GW (G0W0@PBE) gives rhombohedral molybdenum disulphide a calculated lowest direct band-gap energy E_dir of 2.209 eV.
PBE+D3(BJ) predicts that KNaLi2Se2 [P4mm] (-2% biaxial strain in the (001) plane) has a calculated lowest direct band-gap energy E_dir of 2.375 eV.
HSE06@PBE predicts that ordered Hf0.75Zr0.25O2 [Pmm2] (at 4 GPa) has a calculated lowest direct band-gap energy E_dir of 6.528 eV.
GW (G0W0@PBE) gives ordered LiBr0.75Cl0.25 [Pm-3m] (+2.25% shear strain between [001] and [110]) a calculated lowest direct band-gap energy E_dir of 7.358 eV.
PBE0 predicts that GeSiC2 [P-6m2] has a calculated lowest direct band-gap energy E_dir of 3.114 eV.
Experiment gives Si (Fd-3m) a smallest direct gap of 3.4 eV (298 K, at Γ). DFT (LDA) predicts that hexagonal diamond silicon has a calculated lowest direct band-gap energy E_dir of 0.973 eV.
HSE06@PBE gives GeC5 [P3m1] a calculated lowest direct band-gap energy E_dir of 3.764 eV.
Measurements on BN (hexagonal (layered), P63/mmc) find a smallest direct gap of 6.42 eV (film, 300 K, photocurrent excitation spectroscopy). GW (G0W0@PBE) gives w-BN [P63mc] (+3% uniaxial strain along [0001]) a calculated lowest direct band-gap energy E_dir of 9.429 eV.
DFT (PBE) gives pyrargyrite (silver thioantimonite) [R3c] a calculated lowest direct band-gap energy E_dir of 1.521 eV.
DFT (PBE) predicts that HfZrTiSiO8 [I-4m2] (+1.6% biaxial strain in the (001) plane) has a calculated lowest direct band-gap energy E_dir of 3.667 eV.
GW (G0W0@PBEsol) gives SrPbF4 [R-3m] a calculated lowest direct band-gap energy E_dir of 7.371 eV.
LAK predicts that YSc2InN4 [P2/m] has a calculated lowest direct band-gap energy E_dir of 1.438 eV.
HSE03 predicts that ordered Ge0.5Si0.5O2 [Cmmm] has a calculated lowest direct band-gap energy E_dir of 4.807 eV.
rVV10 gives BaSnO2 [P4mm] (on the lattice of PbSnO2) a calculated lowest direct band-gap energy E_dir of 1.577 eV.
DFT (PBEsol) predicts that MgHgZn2S4 [P3m1] (+2.4% biaxial strain in the (0001) plane) has a calculated lowest direct band-gap energy E_dir of 0.863 eV.
PBEsol0 predicts that Cd4HgS5 [I-4m2] (+4.5% shear strain between [100] and [001]) has a calculated lowest direct band-gap energy E_dir of 1.984 eV.